First-principles data

Task: estimate the DFT (r2SCAN) result for RaNbO3 (P6_3/mmc).
Answer: shear modulus 78 GPa and Young's modulus 199 GPa

Task: estimate the r2SCAN+U result for triclinic WO3 (P-1).
Answer: shear modulus 45 GPa and Young's modulus 100 GPa

Task: estimate the DFT (r2SCAN) result for La5Si3O13 (P6_3/m).
Answer: shear modulus 48 GPa and Young's modulus 128 GPa

Q: What does DFT (r2SCAN) give for ordered CdSe0.5S0.5 (Pmc2_1)?
A: The shear modulus is 16 GPa and the Young's modulus is 43 GPa.

Task: estimate the DFT (r2SCAN) result for Cd2Hf7O16 (R-3).
Answer: shear modulus 85 GPa and Young's modulus 222 GPa

Q: What does DFT (r2SCAN) give for H-phase Ti2AlC?
A: The shear modulus is 124 GPa and the Young's modulus is 289 GPa.
In the lab, it shows a shear modulus of 118 GPa and a Young's modulus of 278 GPa (polycrystal, resonant ultrasound spectroscopy).

Task: estimate the DFT-PBEsol result for ScTaCo2Bi2 (I-42d).
Answer: shear modulus 69 GPa and Young's modulus 177 GPa

Q: What does DFT (r2SCAN) give for HgSb2 (Pna2_1)?
A: The shear modulus is 16 GPa and the Young's modulus is 42 GPa.

Q: What does DFT (r2SCAN) give for Pt4CuInBi3 (P-6m2)?
A: The shear modulus is 31 GPa and the Young's modulus is 86 GPa.

Q: What does DFT (r2SCAN) give for Re3Ni (Pm-3m)?
A: The shear modulus is 164 GPa and the Young's modulus is 427 GPa.

Task: estimate the DFT (r2SCAN) result for Hf4TaN5 (I4/m).
Answer: shear modulus 159 GPa and Young's modulus 405 GPa

Task: estimate the r2SCAN+rVV10 result for InSb2S4Cl (C2/m).
Answer: shear modulus 21 GPa and Young's modulus 52 GPa

Q: What does DFT (r2SCAN) give for LaTmSc2O6 (Pmc2_1)?
A: The shear modulus is 85 GPa and the Young's modulus is 220 GPa.

Q: What does DFT (r2SCAN) give for Sc3Ti4Ge2N10 (P-1)?
A: The shear modulus is 95 GPa and the Young's modulus is 220 GPa.

Task: estimate the DFT (r2SCAN) result for VS3 (Pnnm).
Answer: shear modulus 40 GPa and Young's modulus 95 GPa

Task: estimate the DFT (r2SCAN) result for Li3B3Te2O12 (Ia-3d).
Answer: shear modulus 97 GPa and Young's modulus 246 GPa